C6H6NO6P (P21): theory against experiment

Volume: calculated: r2SCAN+rVV10 9.71 Å³/atom | expt.: 10.17 Å³/atom (100 K, diffraction)